BaO₆SrTi₂ [Fm3̄m] by SevenNet-0 (machine-learned potential) => formation energy -3.15 eV/atom
In6AlN3Sb4 [Cm], at 0.5 GPa by DFT (PBEsol) => lattice constant a 6.942 Å, lattice constant b 4.003 Å, lattice constant c 24.62 Å, density 6.070 g/cm³, mean distance to the nearest neighbour 2.393 Å, mean distance from the N site to its 4 nearest neighbours 2.306 Å
CaSrZr2O6 [P4/mmm] by DFT (PBEsol) => lowest optical phonon at the zone centre (negative if imaginary) -158.0 cm⁻¹, mean electronic relative permittivity 4.657, long-wavelength refractive index (mean over directions) 2.158, birefringence (extraordinary less ordinary index) 0.000
BrCl₂Cs₃ [Immm] by WC => volume 43.2 Å³/atom
scheelite-type hafnium germanate, biaxially strained by +1.5% in the (001) plane by DFT (PBEsol) => lattice constant a 4.915 Å, lattice constant c 10.31 Å, density 8.399 g/cm³, mean distance to the nearest neighbour 1.851 Å, shortest distance from Ge to its first shell of neighbours 1.792 Å, longest distance from Ge to its first shell of neighbours 1.792 Å [lab value: unstrained HfGeO4 (I41/a): a = 4.862, c = 10.497 Å]
Ge₃Si₁₃ [Cm], biaxially strained by -1.6% in the (001) plane by PET-OMAD-S (machine-learned potential) => energy relative to the unstrained cell 5.243 meV/atom, mean in-plane stress, positive in tension -2.580 GPa
HgZnS2 [R3m], at 4 GPa by DFT (PBE) => calculated smallest direct gap 0.467 eV
HfO₈Si₂Zr [C222], using the HfZrTi₂O₈ cell parameters by DFT (PBE) => electron effective mass 0.50 m_e
Al₂SSe [P6̄m2] by r²SCAN+rVV10 => volume 23.4 Å³/atom
MgO₄Zn₃ [P3m1], biaxially strained by -2% in the (0001) plane by DFT (PBEsol) => calculated band gap 1.09 eV [lab value: MgO4Zn3 (alloy, P63mc): band gap 3.83 eV (film, optical absorption)]
O₈Ti₃V [P4̄m2] by PET-OMat-S (machine-learned potential) => elastic constant C44 39.62 GPa
Au₂CuV [Fmmm] by DFT (PBE) => calculated gap between filled and empty bands at the mesh's k-points, which can be wider than the band gap (0 if under 0.1 eV) 0.00 eV
HfSTe₃W [P3m1] by rev-vdW-DF2 => volume 25.6 Å³/atom
LaMo₂V [P2/m] by DFT (PBEsol) => density of states within about 0.2 eV of the Fermi level 1.089 states/eV per atom, mean Fermi velocity 3.151 10⁵ m/s, shear modulus (Hill average) 26.03 GPa, Young's modulus (Hill average) 70.99 GPa, Poisson's ratio (Hill average) 0.364, longitudinal speed of sound in a polycrystal 3.823 km/s
α-silver antimony sulfide [C2/c], -0.75% uniaxial strain parallel to [001] by DFT (PBE) => calculated band gap 1.37 eV [lab value: unstrained AgSbS2 (miargyrite, C2/c): band gap 1.7 eV]
rock-salt VN [Fm-3m] by DFT-LDA => volume 8.3 Å³/atom [lab value: volume 8.82 Å³/atom (293 K, diffraction)]
In2TeSe [R3m] by r²SCAN+D3(BJ) => formation energy -0.54 eV/atom
Ag₂AsAuO₄ [I4̄2m] by DFT (PBE) => volume 15.2 Å³/atom
BiFe₂O₆Sb [Cm] by PET-OMat-S (machine-learned potential) => volume 14.4 Å³/atom
Au4N3Cl3 [C2] by PBE+D4 => volume 18.4 Å³/atom
Pt₅Ta₃W₂ [P4/mmm], biaxially strained by -2.25% in the (001) plane by TPSS => density of states within about 0.2 eV of the Fermi level 0.666 states/eV per atom
AsNaSeTe [P3m1] by AM05 => hole mass (harmonic mean over directions) 0.210 m_e
alpha-lead(II) oxide, biaxially strained by +2.25% in the (001) plane by rev-vdW-DF2 => electron effective mass 0.31 m_e
BrSbSe₂Sr, ultrathin sheet by vdW-DF-C09 => calculated band gap 0.00 eV